C6H12K2MnN8O16 (P-1): calculated and measured properties

Volume. In the lab it is 10.67 Å³/atom (163 K, diffraction). Calculations give 10.24 Å³/atom with r2SCAN+U+rVV10.